First-principles data

GGA-PBE gives KNbNCl in P-6m2, no. 187 (remark: doubtful: it includes the strain energy of another functional's geometry) a formation enthalpy of -0.61 eV/atom.
MACE-MPA-0 (machine-learned potential) gives In3AlN2P2 in P3m1 a formation enthalpy of -0.15 eV/atom.
As measured, Si3N4 (phase not stated) has a formation enthalpy of -787.8 kJ/mol (298.15 K). TPSS predicts that willemite-II Si3N4 in I-43d, no. 220 (remark: doubtful: it includes the strain energy of another functional's geometry) has a formation enthalpy of -1.08 eV/atom.
MACE-MPA-0+D3(BJ) (machine-learned potential) gives La2TaNbO8 in P2, no. 3 a formation enthalpy of -3.39 eV/atom.
GGA-PBE predicts that Ta2TiVSi4 in P2/m, no. 10 (remark: doubtful: it includes the strain energy of another functional's geometry) has a formation enthalpy of -0.14 eV/atom.
GGA-PBEsol gives WSi3O8 in C2, no. 5 (remark: doubtful: a missing or small moment may come from starting with too little spin, or none) a formation enthalpy of -2.47 eV/atom.
SCAN gives TaNS in C2/m, no. 12 (remark: doubtful: it includes the strain energy of another functional's geometry) a formation enthalpy of -0.96 eV/atom.
GGA-PBE predicts that CrMnO3 in R-3, no. 148 has a formation enthalpy of -1.77 eV/atom.
In experiments on TiCo (Pm-3m), the formation enthalpy is -82.6 kJ/mol (298 K, direct synthesis calorimetry). vdW-DF2 predicts that TiCo in P4/nmm, no. 129 (remark: doubtful: it includes the strain energy of another functional's geometry) has a formation enthalpy of -0.12 eV/atom.
GGA-PBE gives HfZrGe2O8 in I-4, no. 82 a formation enthalpy of -2.53 eV/atom.
WC gives RhNiAl2 in P4/mmm (remark: doubtful: it includes the strain energy of another functional's geometry) a formation enthalpy of -0.82 eV/atom.
GGA-PBEsol gives SiTiN in Pmn21, no. 31 a formation enthalpy of -0.64 eV/atom.
MACE-MPA-0 (machine-learned potential) gives HfSnO4 in I-4 a formation enthalpy of -2.47 eV/atom.
LDA predicts that NaLaHfZrO6 in I-4, no. 82 (remark: doubtful: it includes the strain energy of another functional's geometry) has a formation enthalpy of -3.55 eV/atom.
SevenNet-0 (machine-learned potential) gives BaCa2Ti3O9 in Cmmm a formation enthalpy of -3.12 eV/atom.
GGA-PBEsol predicts that Sr3Hf2TiO9 in P4/mmm has a formation enthalpy of -3.40 eV/atom.
PET-OMat-S (machine-learned potential) gives WAsI in P-6m2, no. 187 (remark: doubtful: it includes the strain energy of another functional's geometry) a formation enthalpy of 0.51 eV/atom.
GGA-PBEsol gives wurtzite BSb a formation enthalpy of 0.35 eV/atom.
PBE+D3(BJ) predicts that MoW3S8 in Pmm2, no. 25 has a formation enthalpy of -0.96 eV/atom.
LDA gives GeSi5 in P3m1, no. 156 (remark: doubtful: it includes the strain energy of another functional's geometry) a formation enthalpy of 0.01 eV/atom.
MS2 predicts that CuScNF in P3m1, no. 156 has a formation enthalpy of -1.34 eV/atom.
GGA-PBEsol predicts that MoCrSi2 in P21, no. 4 has a formation enthalpy of -0.36 eV/atom.
In the lab, LaS (Fm-3m) shows a formation enthalpy of -456 kJ/mol (298 K). WC gives rock-salt LaS in Fm-3m a formation enthalpy of -2.25 eV/atom.
PET-MAD-S 1.6+D3(BJ) (machine-learned potential) predicts that Mg3Cd5Te8 in Amm2 (Amm2 order with 54% unlike pairs) has a formation enthalpy of -0.74 eV/atom.
MACE-MPA-0 (machine-learned potential) predicts that LiCrAsCl in P3m1, no. 156 has a formation enthalpy of -0.67 eV/atom.
GGA-PBE predicts that Li8GeO6 in P63cm, no. 185 (remark: doubtful: it includes the strain energy of another functional's geometry) has a formation enthalpy of -1.89 eV/atom.
LDA gives ReSSe in P-6m2, no. 187 (remark: doubtful: it includes the strain energy of another functional's geometry) a formation enthalpy of -0.29 eV/atom.
MACE-MPA-0 (machine-learned potential) predicts that a two-dimensional crystal of Ge2Sb2Te has a formation enthalpy of 0.22 eV/atom.
optB88-vdW gives ZrNbC2 in Pmmn, no. 59 (remark: doubtful: it includes the strain energy of another functional's geometry) a formation enthalpy of -0.87 eV/atom.
r²SCAN predicts that Cd3Se2Te in I4/mmm (remark: doubtful: it includes the strain energy of another functional's geometry) has a formation enthalpy of -0.53 eV/atom.
LAK predicts that Ba2CaHf3O9 in Amm2, no. 38 (remark: doubtful: it includes the strain energy of another functional's geometry) has a formation enthalpy of -3.69 eV/atom.
LDA predicts that NbGa2 in P6/mmm, no. 191 has a formation enthalpy of -0.16 eV/atom.